First-principles data

Crystal	Space group	Functional	Remark	Result	experimental value
Mg3Hf2ZrO9	Cmmm	rVV10	-	computed minimum vertical band gap 0.787 eV	-
orthorhombic AgAu2Cu5	Cmmm, No. 65	SCAN	doubtful: it includes the strain energy of another functional's geometry	mixing energy relative to Au3Cu5 and Ag3Cu5 in the Cmmm structure -23.61 meV per atom	-
Ti2MnVPt4	Cmmm	PBEsol+SOC	doubtful	magnetic moment per atom 0.29 Bohr magnetons per atom	-
hexagonal ScAlCO	P6_3mc, No. 186	MS0	-	V/N 11.7 Å3/atom	ScAlCO (R-3m): volume = 11.55 Å³/atom (293 K, diffraction)